Measurements on ZnTe (F-43m) find a volume of 28.08 Å³/atom (diffraction).
Q: What does PET-OMAD-S+D3(BJ) (machine-learned potential) give for ZnTe in F-43m?
A: The volume is 27 Å³/atom.